Simulation summary

MnCuS2 (Cm) was studied in r2SCAN, where its B0 equals 84 GPa.

Within r²SCAN+rVV10, Sn4InTi3Cs (P6/mmm) is found to have a B0 of 66 GPa.

Within r²SCAN+U, Ni3CaO6 (P63/m) is found to have a B0 of 120 GPa.

tantalum digermanide (Pnma) was studied in r2SCAN, where its B0 equals 154 GPa.

FePd3 (P4/mmm) was studied in r2SCAN, where its B0 equals 180 GPa. Measurements on FePd3 (atomically ordered cubic (Cu3Au type), Pm-3m) find a bulk modulus of 183 GPa (high-pressure powder neutron diffraction).

Rh5Ge2Bi (Pbam) was studied in r²SCAN+rVV10, where its B0 equals 160 GPa.

Au3AgPt4Ni2 (C2/m) was studied in r²SCAN+rVV10, where its B0 equals 205 GPa.

Within r2SCAN, Al2Ti4ON (P-3m1) is found to have a B0 of 167 GPa.